Simulation summary

At the DFT (PBEsol) level, RuNbO$_{4}$ in No. 65 shows a net magnetization of 0.0 μB per atom.

According to DFT (PBE), Ag$_{2}$CuSn in No. 156 (at 2.5 GPa) has a ΔV/V of -3.050 %.

According to DFT (PBE), SiO$_{2}$ in No. 46 (+1.6% biaxial strain in the (001) plane, other dimensions held) (remark: doubtful) has a direction-averaged hole mass m$_{h}$ (harmonic mean) of 4.856 mₑ.

At the SevenNet-l3i5 (machine-learned potential) level, Mn2ZrTiO6 in R3 (remark: not the ground state) shows a bulk modulus of 148 GPa.

According to B3LYP, spinel MgRh2O4 in Fd-3m has a computed band gap E$_{g}$ of 3.4 eV.

According to DFT (PBE), PdNi$_{3}$ in No. 225 (remark: doubtful: the cell is unstable against strain in DFT) has an elastic stiffness c11 of 135.5 GPa, an elastic stiffness c12 of 198.8 GPa and an elastic stiffness c44 of 113.3 GPa.

According to PBE+U, LiNbO3-type NiPbO$_{3}$ has a computed k-mesh bandgap (can be wider than the actual bandgap, values under 0.1 eV given as 0) of 0.38 eV.

According to DFT (PBEsol), Mg$_{2}$CdHg$_{3}$O$_{6}$ in No. 146 (+2% biaxial strain in the (0001) plane) has an ε$_{zz}$ (z normal to the (0001) plane) of -2.093 %.

According to optB88-vdW, FeRhPtAl in No. 47 (at 4.5 GPa) has an electronic DOS in a window of about ±0.2 eV centered on the Fermi energy of 0.793 states/eV per atom, an average band velocity magnitude at E$_{F}$ of 2.853 10⁵ m/s, a degree of spin polarisation around E$_{F}$ of -73.02 % and a largest local magnetic moment (spin contribution) of 2.986 μB.

At the optB88-vdW level, Mg2GeSiN4 in P21 shows a direction-averaged hole mass m$_{h}$ (harmonic mean) of 1.617 mₑ.

At the SCAN level, Hg3SeTe2 in P-3m1 (at 1 GPa) (remark: doubtful) shows an electronic DOS in a window of about ±0.2 eV centered on the Fermi energy of 0.516 states/eV per atom.

According to DFT (r2SCAN), W3ReSe8 in P-6m2 has an electronic DOS in a window of about ±0.4 eV centered on the Fermi energy of 0.177 states/eV per atom, a degree of spin polarisation around E$_{F}$ of 57.81 % and a largest local magnetic moment (spin contribution) of 0.691 μB.

At the DFT (PBEsol) level, 4H-SiC in No. 186 (-1.5% biaxial strain in the (10-10) plane) shows a direction-averaged hole mass m$_{h}$ (harmonic mean) of 0.592 mₑ and a half-trace of the in-plane stress tensor (compression negative) of -8.625 GPa. Experimentally, unstrained SiC (4H, P63mc) has a hole mass of 1 m_e (density-of-states).

At the DFT (PBEsol) level, a sheet of WSTe (remark: doubtful) shows an EA of 3.1 eV.

According to GW (G0W0 from PBE), zinc-blende AlP in F-43m (+1.6% biaxial strain in the (001) plane) has a computed direct band gap of 3.748 eV. As measured, unstrained AlP (F-43m) has a smallest direct gap of 3.6 eV (298 K, at zone centre).

At the revPBE level, ZnPbPSb in No. 25 shows an average band velocity magnitude at E$_{F}$ of 4.255 10⁵ m/s.

According to PET-OMat-S+D3(BJ) (machine-learned potential), Sc$_{4}$InN$_{5}$ in No. 12 (+0.8% uniaxial strain along [001]) has an average volume per atom of 12 Å3/atom.

At the DFT (LDA) level, diamond-cubic Ge in Fd-3m shows a Voigt–Reuss–Hill shear modulus of 54.97 GPa, a Hill-averaged Young's modulus of 131.8 GPa, an elastic stiffness c11 of 127.6 GPa, an elastic stiffness c12 of 45.38 GPa and an elastic stiffness c44 of 66.75 GPa. Experiment gives it a shear modulus of 55.3 GPa, a Young's modulus of 138 GPa, a C11 of 128.35 GPa (single crystal, 298 K), a C12 of 48 GPa (cubic, single crystal, 298 K) and a C44 of 68 GPa (cubic).

According to PW91, K4CuCrS4 in I222 (+1% biaxial strain in the (001) plane) has a net magnetization of 0.3 μB per atom.

According to DFT (PBEsol), CaF2 in Fm-3m (+3% uniaxial strain along [001], other dimensions held) has an average nearest-neighbor distance ⟨d$_{NN}$⟩ of 2.374 angstrom, a shortest F nearest-neighbour distance of 2.374 angstrom and a maximum first-shell bond length around fluorine of 2.374 angstrom.

At the DFT (PBE) level, CaSO$_{4}$ in No. 31 (remark: doubtful) shows a direction-averaged hole mass m$_{h}$ (harmonic mean) of 3.861 mₑ.

According to PBE+SOC, GeF$_{2}$ in No. 225 has a computed band gap E$_{g}$ of 3.8 eV.

At the DFT (PBE) level, GaAlPSb in P3m1 shows an average volume per atom of 25 Å3/atom.

At the Stillinger-Weber (force field) level, Zn$_{3}$SeTe$_{2}$ in No. 119 (remark: without LO-TO splitting) shows a maximum zone-center phonon frequency (no LO-TO splitting) of 308 cm-1.